DFT results

Crystal, Space group, Method, Remark, Formation enthalpy [eV/atom], lab value
Sr2PbNbO6, No. 225, r2SCAN, -, -2.55, -
HgAlInTe2Se2, No. 5, PBE, -, -0.46, -
Nb4Ni3P8, No. 115, r2SCAN, doubtful: it includes the strain energy of another functional's geometry, -0.65, -
Hf4VTa5Si6, No. 143, PBEsol, -, -0.66, -
GaB3N2P2, No. 156, PET-OMAD-S (machine-learned potential), doubtful: it includes the strain energy of another functional's geometry, 0.14, -
fluorite titanium dioxide, No. 225, vdW-DF-cx, -, -3.11, "TiO2 (P42/mnm): formation enthalpy -943.9 kJ/mol, or -3.261 eV/atom (298 K, CODATA review of thermochemical data)"
HZO, No. 7, SevenNet-0+D3(BJ) (machine-learned potential), -, -3.54, -
ZrMoCN, No. 156, rev-vdW-DF2, -, -0.55, -
Ag2ScAlO4, No. 187, PBE, -, -2.05, -
GeSi5N8, No. 166, LDA, doubtful: it includes the strain energy of another functional's geometry, -1.18, -
alpha-diplatinum silicide, -, PBEsol, -, -0.75, "formation enthalpy -190 kJ/mol, or -0.64 eV/atom (298.15 K, calorimetry)"
Sr2ZrTiO6, No. 123, PBE, -, -3.18, -
ZrAg, Pm-3m, PET-OMat-S (machine-learned potential), -, 0.01, -
h-magnesium oxide, -, r2SCAN, -, -2.91, "MgO (Fm-3m): formation enthalpy -601.6 kJ/mol, or -3.118 eV/atom"
LuSbP, No. 5, vdW-DF-cx, doubtful: it includes the strain energy of another functional's geometry, -0.74, -
MoNbN2, No. 187, PET-OMAD-S (machine-learned potential), -, -0.84, -
SiGe5P8, No. 6, LAK, doubtful: it includes the strain energy of another functional's geometry, 0.23, -
tetragonal tungsten trioxide, No. 130, r2SCAN, -, -2.31, "WO3 (yellow, P21/c): formation enthalpy -840 kJ/mol (298 K)"
ScInAl2O6, No. 8, MACE-MPA-0+D3(BJ) (machine-learned potential), -, -2.98, -
ZrWN2, P3m1, SevenNet-0 (machine-learned potential), -, -0.78, -
TlGaSSe, P4/mmm, PBE, -, -0.23, -
MnZnSe2, No. 164, optB88-vdW, -, -0.43, -
ZrCuPb2, No. 129, PET-OMat-S (machine-learned potential), -, -0.03, -
Ga2Al3As3Sb2, No. 160, MACE-MPA-0 (machine-learned potential), -, -0.30, -